Calculations on Pd2V8O15 (C2/c, monoclinic) with r2SCAN yield a V/N of 10.3 A^3/atom.
Calculations on Pb2PtO4 (Pbam) with r²SCAN+rVV10 yield a V/N of 15.7 A^3/atom. In the lab, it shows a volume of 16.30 Å³/atom (diffraction).
With r2SCAN, we obtain for Mo6ZnSi (Pm-3, cubic) a V/N of 14.7 A^3/atom.
With HSE06, we obtain for Cu2MgSiSe4 (Pmn21) a V/N of 22.3 A^3/atom. In experiments on it, the volume is 21.98 Å³/atom (293 K, diffraction).
Calculations on YPo (Fm-3m) with r2SCAN yield a V/N of 31.8 A^3/atom. Measurements on it find a volume of 30.53 Å³/atom (diffraction).
Calculations on CoSeS (P213, cubic) with r2SCAN yield a V/N of 15.5 A^3/atom.
With r2SCAN, we obtain for IrAsTe (P213, cubic) a V/N of 19.9 A^3/atom.
With r2SCAN, we obtain for Lu2Co3Ru (R-3m, rhombohedral) (spin-restricted) a V/N of 14.7 A^3/atom.
With r2SCAN, we obtain for Cu2InAlSe4 (I-4) a V/N of 23.1 A^3/atom.
With r2SCAN, we obtain for zinc tin arsenide (R-3m, rhombohedral) a V/N of 20.7 A^3/atom. As measured, ZnSnAs2 (I-42d) has a volume of 25.04 Å³/atom (diffraction).
With r2SCAN, we obtain for Ca2SeBr2 (P-3m1, trigonal) a V/N of 30.8 A^3/atom.
With r²SCAN+rVV10, we obtain for AlSiS (R-3m, rhombohedral) a V/N of 21.4 A^3/atom.
With r2SCAN, we obtain for scheelite-type potassium pertechnetate (I41/a, tetragonal) a V/N of 16.8 A^3/atom. Measurements on it find a volume of 16.99 Å³/atom (diffraction).
Calculations on MgSnF4 (C2, monoclinic) with r²SCAN+rVV10 yield a V/N of 13.7 A^3/atom.
Calculations on wurtzite aluminum nitride with HSE06 yield a V/N of 10.4 A^3/atom. As measured, AlN (P63mc) has a volume of 10.43 Å³/atom (diffraction).
Calculations on Ba2SiSe3S (P21, monoclinic) with r²SCAN+rVV10 yield a V/N of 29.2 A^3/atom.
Calculations on AgRh2S4 (Fd-3m, cubic) with r2SCAN yield a V/N of 18.3 A^3/atom.
With r²SCAN+rVV10, we obtain for ScAsS (P4/nmm, tetragonal) a V/N of 18.0 A^3/atom.
With r2SCAN, we obtain for Zr3Ni4Si4 (Immm) a V/N of 14.2 A^3/atom.
With r2SCAN, we obtain for SrCaB5O9Cl·H2O (P1) a V/N of 10.4 A^3/atom. Experiment gives it a volume of 10.34 Å³/atom (diffraction).
Calculations on orthorhombic lanthanum ferrite (Pnma, orthorhombic) with r²SCAN+U yield a V/N of 12.2 A^3/atom. Experimentally, it has a volume of 12.11 Å³/atom (diffraction).
With r2SCAN, we obtain for In2SiTe (I-42d, tetragonal) a V/N of 32.0 A^3/atom.
Calculations on TaBeGa (P63/mmc) with r2SCAN yield a V/N of 13.4 A^3/atom.
Calculations on Sc3VO6 (Ia-3) with r²SCAN+U yield a V/N of 11.5 A^3/atom.
With r2SCAN, we obtain for perovskite barium stannate a V/N of 14.1 A^3/atom. Experimentally, BaSnO3 (Pm-3m) has a volume of 13.87 Å³/atom (diffraction).
Calculations on Fe5B6 (Cmmm, orthorhombic) with r2SCAN yield a V/N of 7.8 A^3/atom.
With r2SCAN, we obtain for barium hexaboride (Pm-3m, cubic) a V/N of 11.1 A^3/atom. When it is measured, the volume is 11.11 Å³/atom (diffraction).
With r2SCAN, we obtain for Ca4Mg3H14 (P-62m, hexagonal) a V/N of 10.9 A^3/atom.
Calculations on MnC4N4H20Te2 (P-1) with r²SCAN+rVV10 yield a V/N of 9.8 A^3/atom.
Calculations on α-PbO2 (Pbcn) (no spin) with r2SCAN yield a V/N of 13.7 A^3/atom. As measured, PbO2 (Pbcn) has a volume of 13.49 Å³/atom (diffraction).
With LAK, we obtain for CsZn4P3 (P4/mmm, tetragonal) a V/N of 22.3 A^3/atom. Experiment gives CsZn4P3 (P4/mmm) a volume of 21.56 Å³/atom (200 K, diffraction).
Calculations on BeAl2SiN4 (Pmn21, orthorhombic) with HSE06 yield a V/N of 9.3 A^3/atom.